Computed values

DFT-PBEsol run on hafnium molybdenum nitride (HfMoN2) [#187], (11-20) facet, 4.5 Å film finished: mean density of states in a window of roughly ±0.2 eV centred on E_F = 0.586 states/eV per atom
r²SCAN+rVV10 run on cobalt [#225] finished: mean density of states in a window of roughly ±0.2 eV centred on E_F = 0.644 states/eV per atom, mean carrier speed at the Fermi energy = 5.488 10⁵ m/s, spin polarization near the Fermi level = -59.64 %, maximum local spin moment = 1.972 μ_B; vs observed: Co (cubic close-packed (fcc), nanocrystalline, Fm-3m): ordered moment 1.8 μB (film, 21.6 nm, for Co, 300 K, SQUID magnetometry)
DFT (r2SCAN) run on Mg2Cu intermetallic [#70], (010) facet, 4.5 Å film (remark: doubtful) finished: mean density of states in a window of roughly ±0.2 eV centred on E_F = 0.499 states/eV per atom
DFT-PBE run on TiSb2, (101) film, about 11 Å thick, with Al for the outermost Sb finished: mean density of states in a window of roughly ±0.2 eV centred on E_F = 0.560 states/eV per atom
DFT (r2SCAN) run on Nb2CoCuSn2 intermetallic [#156] finished: mean density of states in a window of roughly ±0.2 eV centred on E_F = 0.717 states/eV per atom
optB88-vdW run on germania, film with its surfaces parallel to the (001) planes, about 9 Å thick, with Se for the outermost O finished: mean density of states in a window of roughly ±0.2 eV centred on E_F = 0.361 states/eV per atom
DFT-PBEsol run on ordered Hf0.5Ti0.5N (11-20) [#187], 6.1 Å film finished: mean density of states in a window of roughly ±0.2 eV centred on E_F = 0.662 states/eV per atom
DFT (r2SCAN) run on PdAg3 intermetallic [#187] finished: mean density of states in a window of roughly ±0.2 eV centred on E_F = 0.333 states/eV per atom, mean carrier speed at the Fermi energy = 9.271 10⁵ m/s
PW91 run on titanium [#191] finished: mean density of states in a window of roughly ±0.2 eV centred on E_F = 0.968 states/eV per atom, mean carrier speed at the Fermi energy = 2.218 10⁵ m/s
DFT (r2SCAN) run on vanadium tungsten silicide (VWSi4) [#12] finished: mean density of states in a window of roughly ±0.2 eV centred on E_F = 0.307 states/eV per atom
DFT-PBEsol run on tin carbide [#225] finished: mean density of states in a window of roughly ±0.2 eV centred on E_F = 0.413 states/eV per atom, mean carrier speed at the Fermi energy = 6.672 10⁵ m/s
DFT-PBE run on zirconium tantalum carbide (ZrTa2C3) [#59], (010) facet, 9.1 Å film finished: mean density of states in a window of roughly ±0.2 eV centred on E_F = 0.220 states/eV per atom
DFT-PBE run on AlB2-type VB2 [P6/mmm], (11-20) surface, 6.0 Å film finished: mean density of states in a window of roughly ±0.2 eV centred on E_F = 0.347 states/eV per atom
DFT (LDA) run on rock-salt titanium nitride (110) [#225], 9.0 Å film finished: mean density of states in a window of roughly ±0.2 eV centred on E_F = 0.407 states/eV per atom
DFT-PBEsol run on calcium digermanide (10-10) [#186], 3.5 Å film finished: mean density of states in a window of roughly ±0.2 eV centred on E_F = 0.818 states/eV per atom
revPBE run on MnP-type nickel monosilicide (100), 10.4 Å film finished: mean density of states in a window of roughly ±0.2 eV centred on E_F = 0.398 states/eV per atom